First-principles data

Q: What does r2SCAN+U give for SrLaNi2O6 [R32]?
A: The maximum local magnetic moment is 1.04 μ_B, the magnetic polarization J is 0.10 T, the Fermi-level spin polarization magnitude is 100 % and the energy change from FM to the most stable non-FM ordering is 87 meV per magnetic atom.

Task: estimate the band alignment in G0W0 (on r2SCAN's bands) result for the (0001) facet of SnP2S6 [R3].
Answer: G₀W₀ ionization energy (IE) of the lowest-energy facet 7.32 eV and depth of the G0W0 quasiparticle conduction band edge below the vacuum level 5.08 eV

Task: estimate the PBE result for HS–Si–NH–Si(O)–PH2 dimers.
Answer: combined strain and steric hindrance energy 1.12 eV per dimer

Task: estimate the HSE06 result for GaTi2VO8 [Cmcm].
Answer: calculated direct band gap 3.08 eV

Task: estimate the r2SCAN+rVV10 result for LiBa2I5 [I4/mcm].
Answer: theoretical density 4.14 g/cm3, ΔE vs. competing phases 76 meV per atom and atomisation energy per atom 3.50 eV/atom

Task: estimate the DFT code (r2SCAN) result for silicon–germanium containing 20% germanium and 10^19.15 gallium atoms/cm³, annealed at 400 °C following growth at 700 °C in a hydrogen ambient of 10^−3.5 bar.
Answer: decimal logarithm of the hole number density per cubic centimetre 19.15, log₁₀ of the solute saturation concentration in cm⁻³ 20.04 and supersaturation in energy terms -0.316 eV

Q: What does HSE06 give for Li2CaSiSe4 [I-42m]?
A: The calculated direct band gap is 2.74 eV.

Task: estimate the B3LYP-D3(BJ) result for HF in the presence of trifluoroacetic acid (TFA) at 250 °C and 15000 Pa (remark: the pressure is the additive's, beside 1,000 Pa of HF).
Answer: energy of the helper-mediated transition state (TS) on nitride -0.45 eV and ETS (additive-assisted, on oxide) 0.26 eV

Task: estimate the r2SCAN+rVV10 result for ThB [Fm-3m].
Answer: theoretical density 9.69 g/cm3, atomisation energy per atom 6.28 eV/atom and electronic density of states at the Fermi level N(EF) 1.125 per eV per atom

Q: What does r2SCAN+U give for PbSb2O6-type MnSb2O6?
A: The cell volume per atom is 12.2 Å^3/atom.
As measured, it has a volume of 12.16 Å³/atom (298 K, diffraction).

Task: estimate the r2SCAN+U result for NaVTeO6 [R3].
Answer: calculated direct band gap 1.76 eV

Task: estimate the r2SCAN+rVV10 result for Au3ScO6 [P-3m1].
Answer: formation energy per atom -1.06 eV/atom

Q: What does PBEsol rigid separation give for the TaC/HfO2(2.5 nm)/SiO2(0.5 nm) MOS structure whose oxygen plane contains 3 C?
A: The work per unit area to separate the interface into two free surfaces is 8.99 J/m^2.

Q: What does r2SCAN+rVV10 give for Cs4Sn2(O2)F10 [C2/m]?
A: The cell volume per atom is 21.7 Å^3/atom.

Task: estimate the PBE result for the (100) facet of LiBaCoGe [P21/m] (ISPIN = 1).
Answer: specific surface energy 0.40 J/m^2

Q: What does r2SCAN+rVV10 give for the (0001) facet of TlZrSe2 [P-3m1]?
A: The E_vac − EF is 2.89 eV.

Task: estimate the r2SCAN+rVV10 result for BaAg4S3 [P1].
Answer: theoretical density 6.23 g/cm3 and atomisation energy per atom 3.68 eV/atom

Task: estimate the DFT code (PBEsol) result for Si:B (1 B added, 4 Si removed, charge −2, geometry 456369).
Answer: relative energy (starting structure = 0) -1.68 eV

Task: estimate the rev-vdW-DF2 result for TiSeS [P3m1].
Answer: sliding barrier ΔE_slide 0.90 meV/Å^2 and sliding energy barrier (higher value if there are two interlayer gaps) 1.35 meV/Å^2

Q: What does a calculation of the electrons' pair interaction (RPA screening on LDA's bands, with Morel-Anderson retardation) give for ZrNi2Si2 [I4/mmm]?
A: The renormalized Coulomb parameter μ* at a phonon frequency of 25 meV is 0.11.

Q: What does r2SCAN give for KAg3SnS4 [I222]?
A: The formation energy per atom is -0.52 eV/atom.

Task: estimate the r2SCAN+rVV10 result for LiSr2Cu3Se4 [Pmn21].
Answer: cell volume per atom 20.3 Å^3/atom

Task: estimate the r2SCAN+rVV10 result for LaPtP [I41md].
Answer: cell volume per atom 21.0 Å^3/atom

Q: What does VASP (PBEsol with hybrid band edges) give for 4H-SiC:Al,Ge ([Al] = 10^19.6 cm⁻³, [Ge] = 10^19.8 cm⁻³, growth temperature 1750 °C, anion share 1)?
A: The decimal logarithm of the hole number density per cubic centimetre is 17.28, the acceptor binding energy is 0.354 eV and the supersaturation in energy terms is -0.0858 eV.